DFT results

compound	symmetry	system	theory	result	measured
N2 Ti2 V1 W1	P4mm, #99	using the Ti₂TaWN₂ cell parameters	DFT (LDA)	average DOS within approximately ±0.2 eV of the Fermi level 0.728 states/eV per atom	-
Al2 As3 In1	Imm2, #44	-2.4% equibiaxial strain in (001)	DFT (r2SCAN)	d_max from As to its first coordination shell 2.624 Å; lattice strain perpendicular to the (001) planes 2.341 %	-
La1 Na1 S1 Se2 Sr1	Cmcm, #63	-	PET-OMAD-S (machine-learned potential)	volume per atom 26.7 Å^3/atom	-
wurtzite cadmium sulfide	P6₃mc, #186	+1% uniaxial deformation along [0001]	optB88-vdW	volume per atom 25.9 Å^3/atom	unstrained CdS (P63mc): volume = 25.12 Å³/atom (diffraction)